Calculated properties

Measurements on unstrained MnSe (P63mc) find a volume of 24.70 Å³/atom (diffraction). We ran SevenNet-0 (machine-learned potential) on manganese(II) selenide (No. 166) ((11$\bar{2}$0) biaxial strain, ε = +1%) and found that its volume is 20 Å³/atom.

When Mg2SiO4 (Fd-3m) (-2.4% uniaxial strain along [110]) is calculated with DFT-LDA, the conduction-band effective mass is 0.40 mₑ.

When LaYAl2O6 (P4/mmm) (+3% biaxial strain in the (001) plane) is calculated with GW (G0W0 from PBE), the calculated E$_{gap}$ is 4.0 eV.

We ran DFT (PBEsol) on a nanosheet of ordered W$_{0.5}$Mo$_{0.5}$S$_2$ (under an in-plane biaxial strain of +1%) and found that its calculated smallest direct gap is 1.707 eV.

When Ag2Au (P63/mmc) (at 6 GPa) is calculated with WC, the electronic density of states near the Fermi level (within about 0.2 eV) is 0.250 states/eV per atom.

When GaInAsSb (P3m1) is calculated with PET-MAD-S 1.6 (machine-learned potential), the formation energy per atom is -0.3 eV per atom.

When SiO2 (I41/amd) is calculated with MACE-MPA-0 (machine-learned potential), the ΔE (vs. P21 phase) is 264.8 meV per atom.

We ran DFT (PBE) on HgZnSeTe (R3m) (+1% uniaxial strain along [11-20]) and found that its elastic strain energy is 0.421 meV per atom and its longitudinal stress in uniaxial tension (+) or compression (−) is 0.459 GPa.

We ran MACE-MPA-0 (machine-learned potential) on ordered Cd$_{0.8}$Mg$_{0.2}$S$_{0.6}$Te$_{0.4}$ (No. 107) and found that its volume is 25 Å³/atom.

We ran GFN1-xTB (tight binding) on ordered In$_{0.5}$Al$_{0.5}$P$_{0.5}$As$_{0.5}$ (No. 160) ((0001) biaxial strain, ε = -0.5%) and found that its elastic strain energy is 0.420 meV per atom and its mean biaxial stress (tension positive) is -0.555 GPa.

We ran PET-OMAD-S (machine-learned potential) on Sr3Pb3Nb4S16 (C2/m) and found that its lowest optical phonon frequency at Γ (imaginary shown as negative) is -48.61 cm^-1.

We ran DFT (PBE) on Li$_4$PdCdGa$_2$ (No. 160) and found that its mass per unit volume is 5.141 g cm⁻³, its average nearest-neighbor distance ⟨d$_{NN}$⟩ is 2.632 Å, its lattice constant a is 4.431 Å, its c-axis length is 22.00 Å and its average of the 14 shortest interatomic distances from the Ga site is 2.909 Å.